First-principles data

formula; symmetry; case; method; calculated band gap [eV]; expt.
SrCo3Rh2P2; Cm, #8; -; hybrid DFT (HSE06); 0.00; -
Ti6CN2O3; C2/m; (100) surface, 6.4 Å film; HSE12; 0.00; -
MgTe (magnesium telluride); R-3m, #166; isolated sheet, 2 layers; HSE12; 3.61; bulk MgTe (F-43m): band gap 3.5 eV (quoted in the Experimental column of Table 1)
(10-10)-oriented Mo2Zn surface; P-3m1, #164; 19.1 Å film; DFT (PBEsol); 0.00; -
Ta4WRu; -; thin film exposing the (110) face, about 9 Å thick; DFT (r2SCAN); 0.00; -
Y8C2BiSb3; Amm2; -; HSEsol+SOC; 0.00; -
NbW2Mo; -; thin film exposing the (010) face, about 9 Å thick (on the ordered crystal's own axes); rev-vdW-DF2; 0.00; -
(110)-oriented L21 GdPd2In surface; -; 7.1 Å film; HISS; 0.00; -
In5GaTeSe5; Cm; sheet, 2 layers; HSE06+D3; 1.74; -
(10-10)-oriented Y3NiGa3Sn2 surface; P-62m, #189; 6.2 Å film; hybrid DFT (HSE06); 0.00; -
Rh4InSn6; I-42m; (001) surface, 14.5 Å film; DFT (PBEsol); 0.00; -
Ga2Al2NP3; Cm; (010) surface, 7.3 Å film; HISS; 2.66; -
(010)-oriented Ta11Nb surface; Cmmm, #65; 7.0 Å film; rev-vdW-DF2; 0.00; -
CeP2 (cerium diphosphide); P2_1/c, #14; -; BEEF-vdW; 0.00; -
PdFeOTe; P4/nmm; (101) surface, 7.0 Å film; DFT (r2SCAN); 0.00; -
RhCoZnSn; F-43m; (110) surface, 6.4 Å film; PBEsol+DMFT; 0.00; -